VSnPtSe6 (No. 8), without spin polarization; rVV10; V/N: 24 Å^3/atom
ZnTe (No. 160); LDA; bulk modulus B: 55 GPa [experiment: ZnTe (zincblende, F-43m): bulk modulus 51 GPa]
Al2SnSi3O11 (No. 1); HSE06+D3(BJ); computed minimum direct band gap: 4.196 eV
B-Ta2O5 (No. 15), -3% uniaxial deformation along [100]; GW (G0W0@r2SCAN); computed band gap E_g: 4.9 eV [experiment: unstrained Ta2O5 (phase not stated): band gap 3.9 eV]
Co3RuPtNi3 (Fmmm); r²SCAN; theoretical density: 11.31 g cm⁻³; average nearest-neighbor distance ⟨d_NN⟩: 2.535 Å; a-axis length: 7.102 Å; lattice parameter b: 7.364 Å; c-axis lattice parameter: 14.57 Å; mean bond length between the Ru site and its 12 nearest neighbours: 2.563 Å
RuIrNi3Al5 (P4mm), +3% biaxial strain in the (001) plane; PBEsol; V/N: 13 Å^3/atom
FeGe2 (No. 140); LDA; DOS within ~0.2 eV of E_F: 0.639 states/eV per atom; electron spin polarization in an energy window around E_F: -40.76 %; maximum spin magnetic moment on a single atom: 0.934 μ_B [experiment: ordered moment 1.2 μB (tetragonal Al2Cu type, for Fe)]
Ca3ZnO4 (No. 38); evGW0@r2SCAN; computed minimum direct band gap: 4.427 eV; median energy of optical transitions: 10.25 eV